{"formula": "Pt3Ni2Cu", "sg": "P4/mmm", "xc": "MS0", "remark": "doubtful", "volume [Å³/atom]": 12.9}
{"formula": "Al2 Pt1 Zr6", "sg": "P-62m", "xc": "HSE06", "volume [Å³/atom]": 20.9}
{"formula": "Si1 Zn2", "sg": "R-3m", "xc": "r2SCAN", "volume [Å³/atom]": 16.1}
{"formula": "Al2 B4 Hf3", "sg": "R32", "case": "ε_[1-100] = +0.8%, uniaxial", "xc": "PBEsol", "volume [Å³/atom]": 12.3}
{"formula": "AlBAs2", "sg": "P-4m2", "case": "+1% biaxial strain in the (001) plane", "xc": "TM", "volume [Å³/atom]": 18.1}
{"formula": "Al3 Ga2 N5", "sg": "I4/mmm", "case": "P = 6 GPa", "xc": "PBEsol", "volume [Å³/atom]": 8.6}
{"formula": "PtPbBiO6", "sg": "P312", "xc": "PBEsol", "volume [Å³/atom]": 14.0}
{"formula": "SrYAg2", "sg": "P4/mmm", "xc": "r2SCAN", "volume [Å³/atom]": 26.6}
{"formula": "KNaCdTe2", "sg": "I-4m2", "xc": "r2SCAN", "volume [Å³/atom]": 34.0}
{"formula": "Nb1 S4 Te2 W2", "sg": "Cm", "xc": "LDA", "volume [Å³/atom]": 19.7}
{"formula": "Si1 Sn1", "sg": "P-6m2", "xc": "rMS-RPBEl", "volume [Å³/atom]": 27.6}
{"formula": "O1 Ti6", "sg": "P-31m", "case": "ε_[11-20] = -2%, uniaxial", "experiment": "unstrained O1 Ti6 (P-31m): volume 15.43 Å³/atom (diffraction)", "xc": "GFN1-xTB (tight binding)", "volume [Å³/atom]": 15.7}
{"formula": "Mg2GeZn2O5", "sg": "R3m", "xc": "BEEF-vdW", "volume [Å³/atom]": 13.3}
{"formula": "Br2 K3 N4 Na1", "sg": "Cm", "xc": "optB88-vdW", "volume [Å³/atom]": 23.3}
{"formula": "Au1 La1 O2 S1", "sg": "P2_1", "case": "-3.6% equibiaxial strain in (001)", "xc": "PBEsol", "volume [Å³/atom]": 18.9}
{"formula": "layered perovskite Rb2MgF4", "case": "ε_[100] = +2%, uniaxial", "xc": "r2SCAN", "volume [Å³/atom]": 16.3}
{"formula": "C3 N1 Nb4", "sg": "Fmm2", "xc": "HSE06", "volume [Å³/atom]": 11.2}
{"formula": "Cu2 Li1 Si1", "sg": "Fm-3m", "experiment": "volume 12.04 Å³/atom (diffraction)", "xc": "r²SCAN+rVV10", "volume [Å³/atom]": 11.5}
{"formula": "Lu3S4", "sg": "C2/m", "xc": "PBEsol", "volume [Å³/atom]": 21.6}
{"formula": "Li3TaTe4", "sg": "P-43m", "xc": "HSE06", "volume [Å³/atom]": 36.7}
{"formula": "MgV2O6", "sg": "C2/m", "experiment": "volume 11.28 Å³/atom (diffraction)", "xc": "r2SCAN", "volume [Å³/atom]": 13.0}
{"formula": "O3 Sr2 Zn1", "sg": "Immm", "xc": "WC", "volume [Å³/atom]": 14.8}
{"formula": "Al1 N2 Sc1", "sg": "Pmmn", "case": "ε_[100] = +1.5%, uniaxial", "xc": "BLYP", "volume [Å³/atom]": 10.4}
{"formula": "Cd5 Hg1 Se3 Te3", "sg": "P3m1", "xc": "PET-MAD-S 1.6+D3(BJ) (machine-learned potential)", "volume [Å³/atom]": 31.5}
{"formula": "Cd4 Mn1 Se2 Te3", "sg": "Imm2", "xc": "HSE06", "remark": "not the ground state", "volume [Å³/atom]": 32.2}
{"formula": "Al1 As8 Ga5 In2", "sg": "P3m1", "xc": "r2SCAN", "volume [Å³/atom]": 24.2}
{"formula": "Ga1 Sb1 Sn1", "sg": "P-3m1", "case": "ε_[1-100] = +3%, uniaxial", "xc": "optB86b-vdW", "volume [Å³/atom]": 32.2}
{"formula": "In2 Ir3 Zr2", "sg": "R-3m", "xc": "r2SCAN", "volume [Å³/atom]": 19.1}
{"formula": "Ru1 Ta3", "sg": "P4/mmm", "xc": "PBEsol", "volume [Å³/atom]": 16.5}
{"formula": "Mo4 Nb2 Pt1 Rh1", "sg": "Pmmm", "xc": "PBEsol", "volume [Å³/atom]": 15.6}
{"formula": "Bi4 K1 Rb3 Sr4", "sg": "I4mm", "xc": "r2SCAN", "volume [Å³/atom]": 47.6}
{"formula": "Ba3 Ga1 Pd3 Si2 Zn3", "sg": "Cm", "xc": "N12", "volume [Å³/atom]": 23.1}